Simulation summary

r²SCAN+U run on MgRh2Ge2O8 (Imm2) finished: modulus of rigidity (G) = 75 GPa, Young modulus = 194 GPa
G0W0 from r²SCAN run on TcRu3 (P6_3/mmc) finished: hot-electron lifetime at 2 eV (G0W0) = 7.0 fs, G0W0 electron inelastic mean free path at 2 eV = 2.3 nm, G0W0 electron inelastic mean free path at 5 eV = 1.81 nm, G0W0 quasiparticle lifetime of holes 2 eV below the Fermi level = 7.7 fs, G0W0 hole inelastic mean free path at 2 eV = 2.8 nm
r²SCAN with the gap of HSE06, with independent particles run on AgCuNiSnO4 (P2/m) finished: 248 nm k value of the film = 1.26, n (film, λ = 248 nm) = 2.72
r2SCAN run on tetragonal BaWO4 finished: heat of formation = -2.88 eV/atom; vs experiment: formation enthalpy -402 kcal/mol, or -2.91 eV/atom (298 K)
HSE06 run on orthorhombic BaZn2As2 finished: theoretical minimum direct band gap = 0.73 eV, theoretical band gap including spin-orbit coupling = 0.66 eV; vs experiment: BaZn2As2 (tetragonal ThCr2Si2-type (beta), I4/mmm): band gap 0.23 eV (ceramic, four-probe dc conductivity)
phonons alone in r²SCAN, at 300 K run on VB3 (C2/m) finished: electron λ_mfp (300 K, r2SCAN, any SOC correction applied) = 18.1 nm, ρ_ph(300 K) = 14.28 μΩ cm
Boltzmann equation in r²SCAN, with Cs's mass set to 39.1 run on CsPt2Se3 (R-3m), temperature: 300, mass of: Cs, mass: 39.1 finished: share of κ_lat due to interband phonon tunnelling at room temperature (r2SCAN, Boltzmann equation, mass substitution on one element) = 3.48 %, relative weight of four-phonon processes in the scattering of heat-conducting phonons at room temperature after changing the mass of one atomic species (r2SCAN Boltzmann transport) = 9.9 %, mean free path above which phonons carry half of the heat at room temperature (Boltzmann transport equation, r²SCAN, altered mass for one element) = 45.6 nm, BTE-calculated LTC along the a axis at room temperature using r2SCAN with one element assigned a different mass = 4.17 W/m-K, κ_l,b (300 K, BTE, r2SCAN, mass substitution on one element) = 4.17 W/m-K, phonon thermal conductivity in the c direction at room temperature from the BTE with r2SCAN force constants and one element assigned a different mass = 0.76 W/m-K
r2SCAN run on KSi2N3 (Cmc2_1) finished: static ε_r = 8.4
phonons at Γ and the response to a field (r²SCAN+U) run on Na2WO4 (Fd-3m) finished: static dielectric constant used in AMSET = 5.7, effective polar phonon energy = 50 meV
Boltzmann equation in r²SCAN run on Ag6TcF12 (R-3) finished: mode-averaged phonon linewidth normalized by frequency at room temperature with the r2SCAN meta-GGA = 16.3 %
r²SCAN, with HSE06's ε∞ run on Gd2TiO5 (Pnma) finished: static ε_r = 15.7
r2SCAN run on HfTa2N (P4/nmm) finished: heat of formation = -0.91 eV/atom
r2SCAN run on Mn3Fe3(PO4)4 (P21), (021) surface (remark: perhaps lowered by a distortion) finished: surface energy σ = 0.61 J/m²
r2SCAN run on TbZnSbO (P4/nmm) finished: heat of formation = -1.89 eV/atom
r²SCAN+U run on Cu2Zn3(PO4)4 (P1) finished: bulk modulus B_0 = 57 GPa
r2SCAN run on LaAuSb2 (P4/nmm) finished: total magnetic moment per atom = 0.00 μ_B/atom
r2SCAN run on TmZr2Sn (Cmcm) finished: bulk modulus B_0 = 82 GPa
r²SCAN, with independent particles run on L10 NiPt finished: 365 nm k value of the film = 3.08, n (film, λ = 365 nm) = 1.62
r²SCAN+U run on NiAu2GeO4 (P2/c) finished: D_calc = 10.27 g/cm³, signed distance to the hull of all other phases (positive above) = 16 meV/atom
r2SCAN run on TbAsO4 (I41/amd) finished: maximum M_2 (longitudinal acoustic mode) = 1.48 10⁻¹⁵ s³/kg, maximum Brillouin figure of merit n⁷p²/(ρv) = 72.5 10⁻⁹ m² s/kg, mean refractive index change per unit pressure = 1.09 10⁻³ per GPa, maximum stress-optic coefficient = 12.94 per TPa
r²SCAN+rVV10 run on Sc6NiTe2 (P-62m) finished: theoretical electronic band gap = 0.00 eV; vs experiment: band gap 0 eV (a metal, no gap)
r2SCAN run on ScTi2N2 (Immm), (1 0 5) surface finished: surface energy σ = 1.85 J/m²
r²SCAN+rVV10 run on MgCdGe2As4 (I-4) finished: bulk modulus B_0 = 63 GPa
r²SCAN+U run on Cu6CoO8Cl (Fm-3m) finished: modulus of rigidity (G) = 53 GPa, Young modulus = 144 GPa